DFT results

rock-salt calcia, -2.4% biaxial strain in the (110) plane | rigid-ion Morse (force field) | energy relative to the unstrained cell: 11.47 meV/atom | mean in-plane stress, positive in tension: -5.843 GPa
monoclinic VNi<sub>2</sub>Sn [No. 11] | r²SCAN | volume: 13.7 Å³ per atom; vs expt.: VNi2Sn (Fm-3m): volume 13.74 Å³/atom (diffraction)